First-principles data

Hf1 N4 Ti3 (Cmmm), +3% biaxial strain in the (100) plane, other dimensions held by GFN1-xTB (tight binding) -> strain-induced change in total energy 26.86 meV/atom, direction-averaged in-plane stress σip (positive for tension) 13.00 GPa
C2 Pd1 Rb2 (P3̄m1), +0.75% biaxial strain in the (0001) plane by PET-MAD-S 1.6+D3(BJ) (machine-learned potential) -> V/N 26.0 Å3/atom; vs experimental value: unstrained C2 Pd1 Rb2 (P-3m1): volume 26.30 Å³/atom (diffraction)
Ag1 Br3 Cl3 Cs2 In1 (Cmcm) by PET-OMAD-S (machine-learned potential) -> Voigt–Reuss–Hill shear modulus 11.53 GPa, Hill Young's modulus EH 30.22 GPa, maximum zone-centre phonon frequency ω_max of the modelled cell 248.7 cm-1, E − E(Fmm2 ordering) 14.88 meV/atom, Voigt-Reuss-Hill Poisson ratio ν_VRH 0.311, longitudinal wave velocity of the polycrystalline aggregate 3.037 km s⁻¹
B2 ZrRu (Pm-3m) by PBE -> V/N 17.5 Å3/atom; vs experimental value: volume 17.16 Å³/atom (diffraction)
S2 Ti1 (Pa3̄) by r²SCAN+rVV10 (remark: doubtful: it includes the strain energy of another functional's geometry) -> relative total energy (Fd3̄m phase taken as zero) 295.6 meV/atom
MoSTe, sheet by revPBE+SOC (remark: doubtful) -> electron affinity 4.79 eV
Ge2 Se3 Sn1 (P3̄m1), +1% biaxial strain in the (0001) plane by PBE -> a 4.135 Å, cell length c 9.979 Å, volumetric mass density 5.630 g/cm³, average nearest-neighbor distance 2.888 Å, shortest Sn–X distance (X in the first shell) 3.003 Å, longest center-to-vertex distance in the Sn coordination polyhedron 3.003 Å
Cu1 Sb1 Ti1 (P6₃/mmc) by PBEsol -> E_f -0.22 eV per atom
B2 CoTi (Pm-3m) by SCAN -> net magnetization 0.44 μB/atom
CoCu3Al3 (R3m) by MACE-MPA-0 (machine-learned potential) -> Voigt–Reuss–Hill shear modulus 43.90 GPa, Hill Young's modulus EH 116.8 GPa, single-crystal elastic constant C11 168.6 GPa, single-crystal elastic constant C12 83.20 GPa, single-crystal elastic constant C13 71.56 GPa, single-crystal elastic constant C33 251.4 GPa
La1 Lu1 O6 Sc1 Y1 (R3) by r2SCAN -> E_f -3.77 eV per atom
Y3Al2BN6 (P3m1) by r2SCAN -> electron effective mass m* 0.27 m_e
Ba3ZrHf2O9 (P-3m1) by PBE -> electron effective mass m* 0.46 m_e
Bi1 O8 V2 Y1 (I4̄) by MACE-MPA-0 (machine-learned potential) (remark: without LO-TO splitting) -> ω_max(Γ) 800 cm-1
Al1 Ga2 Li3 S6, two-dimensional crystal by PBEsol -> a 5.462 Å, lattice constant b 16.38 Å, average nearest-neighbor distance 2.323 Å, z_max − z_min of the atomic positions 2.641 Å
Hf1 Ni1 Si4 Ti2 (Pm) by PBE (remark: doubtful: the average over energy may be far from the value at the Fermi level itself, and can even change the other way) -> DOS within ~0.2 eV of EF 0.586 states/eV per atom
Ag1 Mo3 (P2/m) by WC -> DOS within ~0.2 eV of EF 0.811 states/eV per atom, average Fermi velocity 3.790 10⁵ m/s
O6 Pb1 Sr1 Zr2 (I4̄2m) by HSEsol -> calculated Eg^dir 4.486 eV
Ba1 Cl1 F1 (F4̄3m) by PBE -> V/N 28.1 Å3/atom; vs experimental value: Ba1 Cl1 F1 (P4/nmm): volume 23.25 Å³/atom (diffraction)
Cu5 Pt3 (P2/m) by EAM (force field) -> Voigt–Reuss–Hill shear modulus 46.37 GPa, Hill Young's modulus EH 127.2 GPa, Voigt-Reuss-Hill Poisson ratio ν_VRH 0.372, longitudinal wave velocity of the polycrystalline aggregate 3.872 km s⁻¹, polycrystalline transverse sound velocity 1.747 km s⁻¹, Debye temperature from elastic constants 253.9 K
CdI2-type HfS₂ by PET-OMAD-S+D3(BJ) (machine-learned potential) -> lowest zone-centre optic mode frequency (negative when imaginary) 154.4 cm-1
C2 K2 Pd1 (P3̄m1) by vdW-DF-cx -> V/N 23.9 Å3/atom
Si4 Ti1 W2 Zr1 (Pmm2) by PBE -> volumetric mass density 8.121 g/cm³, average nearest-neighbor distance 2.601 Å, a 3.022 Å, lattice constant b 8.011 Å, cell length c 5.229 Å, ⟨dNN⟩ (Zr site, 12-fold coordination) 2.890 Å
LiCo2Tl (P63/mmc) by SevenNet-l3i5 (machine-learned potential) -> E_f 0.27 eV per atom